When Mo₄W₃ (space group Fmm2) (uniaxially strained by +0.8% along [001]) is calculated with DFT (r2SCAN), the volume per atom is 15.9 Å³/atom.

When IrZrSr₂O₆ (space group C2/m) (under 4 GPa) is calculated with DFT (LDA), the magnetic moment per atom is 0.00 μB per atom.

We ran WC on NaSbF6 (space group Fm-3m) (remark: doubtful) and found that its direction-averaged hole mass mh (harmonic mean) is 5.577 m0.

We ran DFT (LDA) on Ni₂CoPdB₄ (space group Pm) and found that its mean density of states in a window of roughly ±0.2 eV centred on EF is 0.521 states/eV per atom.

When AlAg₆Y₂ (space group C2/m) is calculated with DFT (LDA), the computed band gap is 0.00 eV.

We ran DFT (r2SCAN) on hexagonal FeGe (uniaxially strained by +2.4% along [112̄0]) and found that its computed band gap is 0.00 eV. Measurements on unstrained FeGe (hexagonal kagome (CoSn type), P6/mmm) find a band gap of 0 eV (metallic, no gap).

When NiCuYBaO₅ (space group P4mm) is calculated with LDA (VWN), the computed band gap is 0.00 eV.

When ordered Hf₀.₅Ti₀.₅O₂ (space group P4̄2₁m) (under biaxial strain of +0.8% in the (001) plane) is calculated with MS2, the volume per atom is 11.5 Å³/atom.

We ran LAK on Pd₃Cr (space group I4/mmm) and found that its magnetic moment per atom is 0.86 μB per atom.

When AlTaGe (space group I4mm) is calculated with hybrid DFT (HSE06), the formation energy from the elements is -0.13 eV/atom.

We ran PBEsol+SOC on Pd₄Mo (space group I4/m) and found that its mean density of states in a window of roughly ±0.2 eV centred on EF is 0.836 states/eV per atom.

We ran hybrid DFT (HSE06) on InGaAl2BP5 (space group Cm) and found that its computed direct band gap is 1.382 eV and its direction-averaged hole mass mh (harmonic mean) is 0.408 m0.